DFT results

Cu2AgC3N3S3 (Cm); HSE03; mean electron mass: 0.56 electron masses
Mg2 O6 Sr1 Te1 (R-3, no. 148), 7.5 GPa; HSE06; theoretical band gap: 5.4 eV
Ca1 La1 Zn2 (Fm-3m, no. 225); r²SCAN; resistivity at 300 K: 32 μΩ cm
B2 NiMn (Pm-3m), +3% uniaxial strain along [111]; HISS; net moment: 2.5 μB per atom
Ag1 Ga1 Ti6 (P-6m2, no. 187); LDA+SOC (remark: doubtful: it includes the strain energy of another functional's geometry); energy of formation: -0.1 eV per atom
C1 Si5 Y8 (I-4, no. 82), +2.4% (001) biaxial strain; HSE06; theoretical band gap: 0.0 eV
Au1 Ta1 (Pmma, no. 51); HLE17; density of states within about 0.2 eV of the Fermi level: 0.746 states/eV per atom; mean Fermi velocity: 4.624 10⁵ m/s
InTaF6 (R-3); HSE06; energy of formation: -3.0 eV per atom
Se8 Sn3 Te1 (R-3m, no. 166); r2SCAN+rVV10 (remark: without LO-TO splitting); top optical phonon: 248 cm⁻¹
Bi1 Hf2 Nb1 (P4/mmm, no. 123); PET-OMat-S (machine-learned potential); shear modulus (Hill average): 49.58 GPa; Young's modulus (Hill average): 129.8 GPa; elastic constant C11: 177.7 GPa; elastic constant C12: 102.4 GPa; elastic constant C13: 73.41 GPa; elastic constant C33: 171.0 GPa
InAl3N3As (R3m), -0.75% biaxial strain in the (0001) plane; optB86b-vdW; density of states within about 0.2 eV of the Fermi level: 0.148 states/eV per atom
Co3 Si1 (P6₃/mmc, no. 194), +1% (10-10) biaxial strain; PBEsol; theoretical band gap: 0.0 eV [experimental value: unstrained Co3 Si1 (phase not stated): band gap 0 eV (metallic, no gap)]
Sn2SiGe2 (R3m); PET-OMat-S (machine-learned potential); volume: 28 Å³ per atom
Ba1 Ge1 Si1 (P-6m2, no. 187); PBEsol; resistivity times mean free path, ρλ (along c): 30.06 10⁻¹⁶ Ω m²
Fe3 Ga1 Ge2 (Cmmm, no. 65); PBEsol+DMFT; largest lasting moment of a d shell in the paramagnet: 1.294 μB; largest instantaneous moment of a d shell: 2.058 μB; mass enhancement of the quasiparticles: 3.281
L12 VPd₃, +0.8% (111) biaxial strain; r²SCAN (remark: not the ground state); volume: 15 Å³ per atom [experimental value: unstrained VPd3 (I4/mmm): volume 14.34 Å³/atom (diffraction)]
Al3 Pt1 Ta2 (R-3m, no. 166); r²SCAN; lattice constant a: 5.148 Å; lattice constant c: 12.11 Å; density: 11.43 g/cm³; mean distance to the nearest neighbour: 2.645 Å
Ag1 As1 O4 Sr1 (Cmcm, no. 63); Hartree-Fock; bulk modulus: 72 GPa
Cu4 Fe1 In1 (F-43m, no. 216); PET-OMat-S (machine-learned potential) (remark: not the ground state); lowest optical phonon at the zone centre (negative if imaginary): 40.63 cm⁻¹
MgMoN2 (P63/mmc); vdW-DF3-opt1; volume: 10 Å³ per atom [experimental value: volume 9.68 Å³/atom (298 K, diffraction)]
As1 Ta3 (Pm-3n, no. 223), fixed V₃As cell; r²SCAN (remark: doubtful; without LO-TO splitting); top optical phonon: 350 cm⁻¹
antifluorite magnesium silicide, +2.4% strain along [001], no Poisson relaxation; PET-OMAD-S (machine-learned potential); energy relative to the unstrained cell: 3.974 meV/atom; uniaxial stress, positive in tension: 2.500 GPa
hexagonal osmium diboride; PBEsol; bulk modulus: 340 GPa [experimental value: OsB2 (Pmmn): bulk modulus 365 GPa]
MoNi6Al (P4/mmm); PET-OMat-S (machine-learned potential); elastic constant C44: 127.7 GPa; Poisson's ratio (Hill average): 0.295; longitudinal speed of sound in a polycrystal: 6.164 km/s; transverse speed of sound in a polycrystal: 3.323 km/s; elastic Debye temperature: 488.6 K